When AgCsO (I4/mmm) at ambient pressure is measured, the volume is 26.96 Å³/atom (diffraction). Calculations on AgCsO (I4/mmm) (pressure: 6 GPa) with MACE-MPA-0 (machine-learned potential) yield a mean atomic volume of 23.7 Å^3/atom.

As measured, FeCo (Pm-3m) has a volume of 11.66 Å³/atom (diffraction). With DFT (PBE), we obtain for FeCo (P-6m2) a mean atomic volume of 10.3 Å^3/atom.

Calculations on CsRbSnF6 (P-3m1) (P-3m1 order with 0% unlike pairs) with SevenNet-l3i5+D3(BJ) (machine-learned potential) yield a mean atomic volume of 18.6 Å^3/atom.

With PET-OMat-S (machine-learned potential), we obtain for Al₂Ti₄CN (P-3m1) (+1.5% isotropic strain within the (0001) plane) a mean atomic volume of 14.0 Å^3/atom.

Calculations on ordered In₀.₅Al₁.₅O₃ (Cm) (+0.5% isotropic strain within the (001) plane) with DFT (PBE) yield a mean atomic volume of 11.0 Å^3/atom.

With PBE+U, we obtain for NiZnAg₂F₇ (Imma) a mean atomic volume of 13.4 Å^3/atom.

Calculations on AuAgTe (Cmcm) with PET-OMat-S+D3(BJ) (machine-learned potential) (remark: doubtful: it relaxed to a cell whose proportions differ from the given one's by over 8%) yield a mean atomic volume of 23.9 Å^3/atom.

With DFT (PBEsol), we obtain for TaWCN (P3m1) a mean atomic volume of 10.5 Å^3/atom.

Calculations on RhCo3 (P-6m2) with DFT (PBEsol) yield a mean atomic volume of 11.4 Å^3/atom.

Calculations on Tb4Mn7Bi6 (Im-3m) with DFT (PBE) yield a mean atomic volume of 22.6 Å^3/atom.

Calculations on InBAsSb (R3m) with r2SCAN meta-GGA yield a mean atomic volume of 23.3 Å^3/atom.

Calculations on NiPdP (P-62m) with DFT (PBEsol) yield a mean atomic volume of 12.2 Å^3/atom.

With PET-MAD-S 1.6 (machine-learned potential), we obtain for Ga₃Cd₃K₂ (R3m) a mean atomic volume of 24.8 Å^3/atom.

With DFT (PBEsol), we obtain for ordered Sn₀.₅Ge₀.₅O₂ (Cmmm) a mean atomic volume of 10.8 Å^3/atom.

Calculations on Ga₅AlN₆ (P31m) with DFT (PBE) yield a mean atomic volume of 11.6 Å^3/atom.

Calculations on 2H-AlP with GFN1-xTB (tight binding) yield a mean atomic volume of 21.5 Å^3/atom.